| formula | symmetry | theory | cell volume per atom [Å³ per atom] | lab value |
|---|---|---|---|---|
| monoclinic SrHI3O9 | P2_1/c | vdW-DF-cx | 14 | - |
| C15 Al2Ca | - | vdW-DF2 | 22 | volume = 21.49 Å³/atom (diffraction) |
| FeB-type HfSi | - | r²SCAN | 17 | volume = 16.97 Å³/atom (diffraction) |
| NaCaB5O6(OH)6·5H2O | P-1 | optB86b-vdW | 8 | volume = 8.61 Å³/atom (diffraction) |
| monoclinic CdSiO3 | - | AM05 | 13 | volume = 12.62 Å³/atom (293 K, diffraction) |
| antifluorite Li2Te | Fm-3m | r2SCANh | 23 | volume = 22.93 Å³/atom (diffraction) |
| hexagonal Co3Nb | P6_3mc | PET-OMat (a learned potential that was trained on PBE), at its own relaxed structure and not DFT's | 12 | - |
| orthorhombic Au3Tm | Pmmn | r2SCANh | 19 | volume = 18.83 Å³/atom (diffraction) |